Simulation summary

We ran PBEsol on RuTaAl2 [I4/mmm] and found that its direction-averaged ρλ is 7.088 10⁻¹⁶ Ω m², its ρλ perpendicular to the c-axis is 7.316 10⁻¹⁶ Ω m², its ρλ product along [001] is 6.670 10⁻¹⁶ Ω m², its Hill-averaged Poisson ratio is 0.368, its polycrystalline longitudinal elastic wave velocity v_l is 5.232 km/s and its polycrystalline shear wave velocity is 2.393 km/s. When delta′-NbN [P6_3/mmc, hexagonal] is calculated with revPBE, the cell volume per atom is 11 Å^3/atom. In experiments on it, the volume is 10.55 Å³/atom (diffraction). When ordered Sc0.5Ga0.5N [P3m1, trigonal] ((0001) plane strained biaxially by -1%) is calculated with r2SCAN, the strain energy is 1.736 meV atom⁻¹ and the mean in-plane stress σ_∥ (positive = tensile) is -2.513 GPa. We ran PBE on white tin (Sn) and found that its density of states within about 0.2 eV of the Fermi energy is 0.468 states/eV per atom and its mean Fermi speed is 12.90 10⁵ m/s. When cubic K3Bi [Fm-3m, cubic] (constrained to the K3Sb lattice) is calculated with PBE, the calculated energy gap is 0.5 eV. We ran rev-vdW-DF2 on SiC [P-6m2, hexagonal] ((0001) plane strained biaxially by -1%) and found that its elastic constant C33 is 33.24 GPa, its elastic constant C44 is 9.46 GPa, its strain energy is 6.238 meV atom⁻¹, its mean in-plane stress σ_∥ (positive = tensile) is -7.239 GPa and its Hill-averaged Poisson ratio is 0.258. Measurements on unstrained SiC (4H, P63mc) find a Poisson's ratio of 0.14. When Janus SnSSe [P3m1, trigonal] ((0001) plane strained biaxially by +3%, remaining dimensions unchanged) is calculated with SevenNet-l3i5+D3(BJ) (machine-learned potential), the lowest zone-center optical phonon frequency (negative if imaginary) is 113.6 cm⁻¹. We ran PBEsol on ordered CdSe0.25Te0.75 [P-4m2, tetragonal] (remark: doubtful) and found that its cell volume per atom is 33 Å^3/atom.